trigonal ZrSi3C2Ge2 (P3m1); MACE-MPA-0 (machine-learned potential); heat of formation: 0.00 eV atom⁻¹
rhombohedral Ag3Pd3GaSb (R3m); PBE; volume per atom: 17.3 Å3/atom
tetragonal niobium oxytrichloride (P4_2/mnm); rev-vdW-DF2; volume per atom: 22.7 Å3/atom; vs measured: volume 23.40 Å³/atom (diffraction)
Ag2Se (Fm-3m), -2.4% biaxial strain in the (001) plane; PET-OMAD-S (machine-learned potential); volume per atom: 20.7 Å3/atom; vs measured: unstrained Ag2Se (P212121): volume 19.86 Å³/atom (290 K, diffraction)
alpha-MnS (Fm-3m), at 12 GPa; revPBE (remark: not the ground state); magnetic moment per atom: 2.09 μ_B/atom
cubic CaVO3 (Pm-3m); PBE (remark: doubtful: it includes the strain energy of another functional's geometry); heat of formation: -2.65 eV atom⁻¹
trigonal Ga5AlSb6 (P3m1), -0.75% biaxial strain in the (11-20) plane; PET-OMAD-S+D3(BJ) (machine-learned potential); volume per atom: 27.4 Å3/atom
hexagonal HfOTe (P-6m2), on the lattice of PtOTe; LAK (remark: doubtful: a control may not isolate what it is meant to, or may not be quite as described); DOS within ~0.2 eV of E_F: 0.026 states/eV per atom
rhombohedral copper cobaltite (R3m), +1% uniaxial strain along [0001]; PBEsol; volume per atom: 9.3 Å3/atom
Td-tungsten ditelluride; PBE+D3(BJ); volume per atom: 24.8 Å3/atom
monoclinic Ti2RuNiSi2 (P2_1/m); WC (remark: doubtful: it includes the strain energy of another functional's geometry); heat of formation: -0.84 eV atom⁻¹
trigonal Cd2ZnS3 (P3m1); PBE0@PBE; calculated minimum direct band gap: 2.966 eV
hcp niobium; PBE; volume per atom: 18.6 Å3/atom; vs measured: Nb (Im-3m): volume 17.98 Å³/atom (diffraction)
GaAlO3 (R3c), +0.5% uniaxial strain along [1-100]; PBEsol; energy relative to the unstrained structure: 0.248 meV/atom; stress along the uniaxial loading direction (positive for tension): 1.674 GPa
Cd4ZnSeS4 (Cm), +2.4% uniaxial strain along [010]; BLYP; energy relative to the unstrained structure: 2.340 meV/atom; stress along the uniaxial loading direction (positive for tension): 1.169 GPa
In2SeS (Pm), -3% uniaxial strain along [100], other dimensions held; PBE+D3(BJ) (remark: without LO-TO splitting); highest-frequency Γ mode without LO–TO splitting: 290 1/cm